compound, case, functional, electronic DOS in a window of about ±0.2 eV centered on the Fermi energy [states/eV per atom], mean magnitude of the group velocity on the Fermi surface [10⁵ m/s], maximum local spin moment [μ_B], measured
NiAs-type FeO, uniaxial strain ∥ [11-20]: +1.5%, DFT-PBEsol, 0.804, 1.863, 3.350, "FeO (Fm-3m): ordered moment = 4.03 μB (for Fe, for the composition Fe₀.₉₉O, at 8 K, by neutron diffraction, on a powder)"